Calculated properties

When Cs2ZrBr6 (Fm-3m) is measured, the optical gap is 3.76 eV (nanostructure, UV-visible absorption onset).
Q: What does DFT-HSE06 give for vacancy-ordered double perovskite Cs2ZrBr6 in Fm-3m?
A: The theoretical VBM–CBM gap is 3.9 eV.

Task: estimate the r2SCAN+rVV10 result for Zn2GaPN4 in I-4.
Answer: E_f -0.7 eV atom⁻¹